orthorhombic GeClF3 (Cmc2_1, orthorhombic), P = 3 GPa by r2SCAN+D3(BJ) → mean atomic volume 15.5 Å^3/atom
tetragonal SrNiPb3 (I4mm, tetragonal) by r2SCAN → electronic density of states near the Fermi level (within about 0.2 eV) 0.387 states/eV per atom
orthorhombic Zr2AuAg (Pmma, orthorhombic) by r2SCAN → electronic density of states near the Fermi level (within about 0.2 eV) 0.529 states/eV per atom
triclinic Ag3AuCd2O8 (P-1, triclinic), under biaxial strain of -3.6% in the (010) plane by r2SCAN (remark: doubtful) → CBM effective mass 1.26 m0
rhombohedral Au5Sn (R32, rhombohedral), under biaxial strain of -1.5% in the (0001) plane by PBEsol → mean atomic volume 17.6 Å^3/atom [lab value: unstrained Au5Sn (R32): volume 17.88 Å³/atom (diffraction)]
δ1-MoN by PBEsol → mean atomic volume 9.9 Å^3/atom [lab value: MoN (P63mc): volume 10.01 Å³/atom (diffraction)]
hexagonal HfMoS2Te2 (P-6m2, hexagonal) by optPBE-vdW → mean atomic volume 23.4 Å^3/atom
orthorhombic Cd3HgS2Te2 (Pmm2, orthorhombic) by LMBJ → direction-averaged hole mass mh (harmonic mean) 0.359 m0
orthorhombic HgO, under biaxial strain of -2.4% in the (010) plane by r2SCAN+D3(BJ) → E_strained − E_unstrained 9.085 meV/atom, average in-plane stress (tensile positive) -3.903 GPa
rhombohedral CaNiF6 (R-3, rhombohedral) by PBEsol → bulk modulus 25 GPa
triclinic CH7B3O (P-1, triclinic) by LDA (remark: doubtful: it includes the strain energy of another functional's geometry) → formation enthalpy -0.16 eV atom⁻¹
wurtzite SiGe by r2SCAN → softest optical mode frequency at q = 0 (negative if unstable) 79.12 cm-1
PbHg5Se6 (C2/m) by BEEF-vdW → softest optical mode frequency at q = 0 (negative if unstable) -38.88 cm-1
RbF (Fm-3m), on the lattice of CsF by LDA → CBM effective mass 0.48 m0
tetragonal Ba2Ag4Sn3P (P-4m2, tetragonal) by PET-OMAD-S (machine-learned potential) → softest optical mode frequency at q = 0 (negative if unstable) 16.64 cm-1
triclinic C10H5ClSe3 (P-1, triclinic) by rVV10 → formation enthalpy 0.12 eV atom⁻¹
monoclinic AcLaTl2Te3Se (C2/m, monoclinic), under biaxial strain of +1% in the (001) plane by r2SCAN → direction-averaged hole mass mh (harmonic mean) 0.323 m0, E_strained − E_unstrained 1.161 meV/atom, average in-plane stress (tensile positive) 0.484 GPa
rhombohedral Mg2LuWO6 (R3, rhombohedral) by r2SCAN → D_calc 7.409 g/cm^3, mean nearest-neighbour distance 2.013 Å, cell parameter a 5.281 Å, lattice constant c 14.01 Å, Lu-site bond length averaged over the 6 nearest neighbours 2.243 Å
Cd2SnSe3S (Cm), +2.4% uniaxial strain along [001] by HSE06 → computed VBM–CBM gap 2.17 eV
tetragonal V2MnIr9 (P4/mmm, tetragonal) by PBEsol (remark: not the ground state) → magnetic moment per atom 0.23 μB/atom
rhombohedral HgZnSSe (R3m, rhombohedral) by PBEsol → elastic stiffness constant C33 107.4 GPa, elastic stiffness constant C44 19.03 GPa, Poisson's ratio νH in the Hill approximation 0.347, polycrystalline longitudinal sound velocity 3.716 km/s, shear sound speed (polycrystalline) 1.800 km/s, Debye temperature ΘD from the average sound velocity 209.1 K
trigonal Zr3Pt2NiGe3 (P3m1, trigonal) by PET-OMat-S+D3(BJ) (machine-learned potential) → bulk modulus 146 GPa
trigonal Mo3Si5C8 (P3m1, trigonal) by MACE-MPA-0 (machine-learned potential) (remark: without LO-TO splitting) → highest optical phonon frequency at Γ 727 cm-1
CH4N2O (P21212), at 1 GPa by rVV10 → direction-averaged hole mass mh (harmonic mean) 3.742 m0